Calculated properties

KCNSe(010) (Pbcm, no. 57), 6.7 Å slab / r2SCAN meta-GGA / calculated E_g (direct) 4.362 eV
Li₂Ba₂ZrS₅(010) (C2/m, no. 12), 8.0 Å slab / HISS+SOC / calculated E_g (direct) 3.428 eV
LaScO₃(001) (P2₁/m, no. 11), 6.4 Å slab / HSE06 hybrid DFT / calculated E_g (direct) 4.621 eV; vs observed: bulk LaScO3 (Pnma): band gap = 6.0 eV (onset of optical conductivity)
TiRuO₃(010) (P2₁/m, no. 11), 11.0 Å slab / HSE06 hybrid DFT / calculated E_g (direct) 1.899 eV